Computed values

Formula, Symmetry, Case, Functional, Remark, Result, experiment
C54-TiSi2, -, "substitutional Al on the Si site, under +1% of biaxial strain in the (001) plane, 1 in 24", DFT-PBE, -, substitution energy 0.40 eV, -
Hf1 Pt1 Si1(010) surface, Pnma, 5.8 Å film, DFT (LDA), doubtful: it includes the strain energy of another functional's geometry, surface energy 2.65 J/m², -
rutile TiO2(100) surface, -, 9.3 Å film, DFT-PBE, -, mean distance to the nearest neighbour 1.857 Å; distance between the film's outermost nuclei 8.921 Å; shortest distance between two atoms 1.839 Å, -
ordered Ga1.5Al0.5O3, Cm, "substitutional Si on the Ga site (site 2 of 3), 1 in 9", DFT-r2SCAN, -, calculated widest gap near the Fermi level 3.057 eV; calculated gap between filled and empty levels 0.000 eV, "Ga1.5Al0.5O3 (alloy, monoclinic beta, C2/m): band gap = 5.15 eV (film, XPS energy loss onset)"
Ba1 O2 Sn1, P2_1/c, -, DFT (LDA), -, calculated band gap 1.44 eV, -
vacancy-ordered double perovskite Rb2TiCl6, Fm-3m, "(111) surface, 11.8 Å film", DFT-PBE, -, surface energy 0.06 J/m², -
NaHg2SI, P4/mmm, -, DFT-PBE, -, formation energy -0.44 eV per atom, -
Al2 Ru1, I4/mmm, "neutral Al vacancy, 27-atom cell, Al-rich", MACE-MPA-0 (machine-learned potential), -, formation energy 2.01 eV, -
SnBiSbTe4, R3m, "sheet, 1 layer", HSE03, doubtful, ionization potential 5.18 eV, -
Mo2 N3 Zr1(10-10) surface, P6_322, 4.3 Å film, DFT (LDA), -, work function 3.52 eV, -
ordered Mg0.25Zn0.75O, Pm, "substitutional N on the O site (site 3 of 4), 6.25% N", DFT-PBEsol, -, net spin moment of the cell 1 μB; largest spin moment on one atom 0.345 μB, -
L12 Pd3Pt, -, -, DFT-PBE, -, "Drude plasma energy (mean over directions) 6.788 eV; resistivity times mean free path, ρλ (mean over directions) 4.500 10⁻¹⁶ Ω m²; energy of mixing from Pd and Pt in the Fm-3m structure -20.56 meV/atom", -
Cu1 O3 Sr2(010) surface, Immm, 4.0 Å film, DFT-PBEsol, -, surface energy 1.20 J/m², -
ordered Ta0.5Nb0.5N(11-20) surface, P-6m2, 6.0 Å film, DFT-PBE, -, mean distance to the nearest neighbour 2.070 Å; distance between the film's outermost nuclei 4.403 Å; shortest distance between two atoms 2.003 Å, -
rhombohedral Sb2Se3, -, "freestanding sheet, 3 layers", r2SCAN+D3(BJ), -, mean distance to the nearest neighbour 2.827 Å; height between the outermost atoms 26.16 Å; mean spacing of the layers 9.656 Å, -
La3 Mg1, -, "film with its surfaces parallel to the (111) planes, about 9 Å thick, with Ti for the outermost La", DFT-PBEsol, -, mean distance to the nearest neighbour 2.940 Å; height between the outermost atoms 5.394 Å; distance from a replaced site to the nearest atom of the rest of the film 2.844 Å, -
Al1 Ga3 In2 O12 Y2, R3, -, DFT-PBEsol, -, formation energy -2.37 eV per atom, -
Ga1 Li1 Mg2, Fm-3m, "neutral Li antisite on the Ga site, 32-atom cell, from the pure elements", PET-MAD-S 1.6 (machine-learned potential), -, formation energy 0.87 eV, -
Al1 Ga1 O3, R3c, "neutral Ga vacancy, 40-atom cell, from the pure elements", PET-OMat-S (machine-learned potential), -, formation energy 8.38 eV, -
Li2 Pt1(11-20) surface, P6/mmm, 12.5 Å film, DFT-PBEsol, -, density of states within about 0.2 eV of the Fermi level 0.262 states/eV per atom, -
Cu3 Ni1(111) surface, Pm-3m, 8.2 Å film, PET-OMat-S (machine-learned potential), -, surface energy 1.60 J/m², -
As2 Mg1 Sn1, R3m, -, DFT-r2SCAN, doubtful, density of states within about 0.2 eV of the Fermi level 0.031 states/eV per atom, -
Zr2TiGeO8, Cm, -, DFT-PBEsol, -, lattice constant a 11.65 Å; lattice constant b 3.859 Å; lattice constant c 7.401 Å; β of the conventional cell 110.9 °, -
Cu1 S3 Ta1(001) surface, Pnma, 5.8 Å film, SevenNet-0 (machine-learned potential), -, surface energy 0.15 J/m², -
WSTe, R3m, "sheet, 1 layer", r2SCAN+D3(BJ)-ATM, doubtful, ionization potential 5.88 eV, -
Mn2AgAl, P4/mmm, "Cu substituting for Mn, 25% Cu", DFT (LDA), not the ground state, lattice constant a 2.727 Å; lattice constant c 7.125 Å; mean distance from the doped site to its 12 nearest neighbours 2.662 Å; change in volume per atom 0.243 %, -
ordered AlSe0.5S0.5, P-6m2, "neutral Se antisite on the S site, 32-atom cell, from the pure elements", SevenNet-l3i5 (machine-learned potential), doubtful: it includes the strain energy of another functional's geometry, formation energy 0.38 eV, -
ZrS2, P-3m1, "sheet, 3 layers", HSE06@PBE, -, electron affinity 4.94 eV, -
Au1 Ga1 Li2, F-43m, "neutral Au antisite on the Li site (next to 4 Ga and 4 Li), 32-atom cell", DFT (LDA), -, density of states within about 0.4 eV of the Fermi level 0.291 states/eV per atom, -
As7 B4 Ga3, Cm, "neutral Ga vacancy (site 1 of 3), 42-atom cell, from the pure elements", DFT-PBEsol, -, formation energy 0.65 eV, -
RuO2, P42/mnm, "neutral C interstitial, 24-atom cell, Ru-rich", MACE-MPA-0 (machine-learned potential), -, formation energy 2.49 eV, -
TiWAl4, Amm2, -, PET-OMat-S (machine-learned potential), -, formation energy -0.21 eV per atom, -